DFT results

Within HSE12s, the rubidium sodium rhodium bromide Rb2NaRhBr6 (P-3m1) is found to have a computed VBM–CBM gap of 3.35 eV.
A (100) film of Ta3V2C5 (about 9 Å thick ({211} on the underlying cubic axes), with Nb for the outermost Ta) was studied in HSE, where its computed VBM–CBM gap equals 0.00 eV.
Within r²SCAN+rVV10, the (10-10) face of Ni-Au-Sn compound NiAuSn6 (R-3) (slab thickness = 3.7 Å) is found to have a computed VBM–CBM gap of 0.00 eV.
Within HSE, the (001) surface of YZr5In6 (Immm) (6.7 Å film) is found to have a computed VBM–CBM gap of 0.00 eV.
Co3SiGe (Cm) was studied in GGA-PBEsol, where its computed VBM–CBM gap equals 0.00 eV.
Within HSE, the (100) face of strontium lanthanum silicide SrLaSi4 (I-4m2) (slab thickness = 8.7 Å) is found to have a computed VBM–CBM gap of 0.00 eV.
SrTe (P63/mmc) was studied in r²SCAN, where its computed VBM–CBM gap equals 2.28 eV. As measured, SrTe (Fm-3m) has a smallest direct gap of 3.6 eV (optical spectroscopy).
Within GW (G₀W₀@PBEsol), the strontium lead oxide Sr5Pb3O8 (Imm2) is found to have a computed VBM–CBM gap of 2.14 eV.
Within HSE, the (11-20) face of indium scandium oxide InScO3 (R3m) (slab thickness = 6.8 Å) is found to have a computed VBM–CBM gap of 3.87 eV.
The (110) face of nickel arsenide Ni5As2 (Ibam) (slab thickness = 10.3 Å) was studied in HSE12s, where its computed VBM–CBM gap equals 0.00 eV.
Within HISS, the (11-20) face of In4N3As (P3m1) (slab thickness = 3.7 Å) is found to have a computed VBM–CBM gap of 2.64 eV.
Sr4Li4Cu3AgO8 (Pm) was studied in evGW0@PBEsol, where its computed VBM–CBM gap equals 3.14 eV.
Within PBEsol+SOC, a (10-10) film of La2Ir (about 11 Å thick) is found to have a computed VBM–CBM gap of 0.00 eV.
Within LAK, a sheet of PbSnSe2 (R3m) (2 layers) is found to have a computed VBM–CBM gap of 0.00 eV.
Within HSE, the (10-10) face of La-Rh-Ag-In compound La3RhAg2In3 (P-62m) (slab thickness = 6.5 Å) is found to have a computed VBM–CBM gap of 0.00 eV.
Within MS-PBEl, the lead cadmium tin sulfide PbCdSn2S4 (C2/m) is found to have a computed VBM–CBM gap of 0.74 eV.
Within HSE, Zr6GeBi2 (P-62m) is found to have a computed VBM–CBM gap of 0.00 eV.
Within GGA-PBEsol, the (110) face of Sc-Ir-In compound Sc5IrIn4 (P4/mmm) (slab thickness = 4.5 Å) is found to have a computed VBM–CBM gap of 0.00 eV.
The (100) surface of CdZn4SSe4 (I-4m2) (4.0 Å film) was studied in HSE, where its computed VBM–CBM gap equals 3.04 eV.
The (100) face of In3AsSSe2 (Pmn2_1) (slab thickness = 10.3 Å) was studied in HSE, where its computed VBM–CBM gap equals 1.82 eV.
Within HSE, the (110) surface of NaGaO2 (I-42d) (5.5 Å film) is found to have a computed VBM–CBM gap of 3.94 eV.
Within HSE, the calcium gold antimonide Ca6AuSb2 (P-62m) is found to have a computed VBM–CBM gap of 0.00 eV.
the Nb-Pt-Pd compound NbPt2Pd6 (C2/m) was studied in SCAN+rVV10, where its computed VBM–CBM gap equals 0.00 eV.
The (11-20) face of molybdenum aluminum carbide Mo2AlC (R3m) (slab thickness = 4.5 Å) was studied in HSE, where its computed VBM–CBM gap equals 0.00 eV.
The (10-10) face of zirconium palladium antimonide ZrPd2Sb (P6_3/mmc) (slab thickness = 11.5 Å) was studied in HSE, where its computed VBM–CBM gap equals 0.00 eV.
The (100) face of Sr-Ag-Al compound SrAg2Al2 (I4/mmm) (slab thickness = 4.3 Å) was studied in LDA, where its computed VBM–CBM gap equals 0.00 eV.
The (100) surface of Ag7Cu2 (C2/m) (13.0 Å film) was studied in HSE, where its computed VBM–CBM gap equals 0.00 eV.
The (100) surface of CaNi2P4 (Fddd) (5.1 Å film) was studied in HSE, where its computed VBM–CBM gap equals 0.00 eV.
Within LDA, the (10-10) face of Ca-Zn-Al-Sn compound Ca3ZnAl3Sn2 (P-62m) (slab thickness = 18.8 Å) is found to have a computed VBM–CBM gap of 0.00 eV.
ordered Sn0.25Si0.25Ge0.5 (Imm2) was studied in HSE, where its computed VBM–CBM gap equals 0.27 eV.
the vanadium telluride VTe4 (P4/nbm) was studied in HSE06+D3(BJ), where its computed VBM–CBM gap equals 0.00 eV.
The (110) face of Ti-Pd-Cu-In compound TiPdCuIn (F-43m) (slab thickness = 6.7 Å) was studied in HSE, where its computed VBM–CBM gap equals 0.00 eV.